Formula	Symmetry	System	Theory	Remark	Result	experiment
TaCuAl intermetallic	Imma, no. 74	-	GGA-PBEsol	without LO-TO splitting	highest optical phonon frequency at Γ 515 cm^-1	-
AuGeSb	P3m1, no. 156	-	GGA-PBEsol	without LO-TO splitting	highest optical phonon frequency at Γ 139 cm^-1	-
antifluorite Li2O	-	[001]–[110] shear strain: +4.5%	optB88-vdW	-	theoretical E_g^dir 5.321 eV	-
ordered Mg0.75Zn0.25Se	Amm2, no. 38	(010) in-plane biaxial strain of -2%	r²SCAN	-	unit-cell edge length a 4.117 Å; cell length b 10.36 Å; c-axis length 9.759 Å; crystallographic density D_x 3.625 g/cm3; nearest-neighbor distance averaged over all atoms 2.492 Å; minimum first-shell coordination distance d_min of Se 2.444 Å	-
L12 MnPt3	Pm-3m, no. 221	-	PBEsol+SOC	-	total magnetic moment per atom 1.0 μB/atom	net moment = 1.01 μB/atom (give or take 0.08, on a bulk sample)
Ti2Ge2O7	C2/m, no. 12	-	AM05	-	total magnetic moment per atom 0.0 μB/atom	-
LiClF2	P63/mmc	-	GAM	-	average electron effective mass 0.97 m_e	-
CsZn2BO3Cl2	R32, no. 155	(0001) in-plane biaxial strain of -1.5%	r²SCAN	-	lowest Γ-point phonon frequency excluding acoustic modes (imaginary reported as negative) 32.18 cm^-1	-
magnesium tin sulfide Mg2Sn3S5	R-3m, no. 166	-	PET-OMat-S (machine-learned potential)	-	bulk modulus 60 GPa	-
V3Ge2Sn	Imm2, no. 44	-	AM05	doubtful: it relaxed to a cell whose proportions differ from the given one's by over 8%	mean atomic volume 18 A^3/atom	-
Ga7As4Sb3	R3m, no. 160	-	HISS	-	average electron effective mass 0.06 m_e	-
RuPtCuAl3 intermetallic	Amm2, no. 38	-	PBEsol+DMFT	-	largest long-lived d-shell local moment in the paramagnetic state 0.125 μB; largest instantaneous d-electron local moment 1.375 μB; quasiparticle mass renormalisation 1.094	-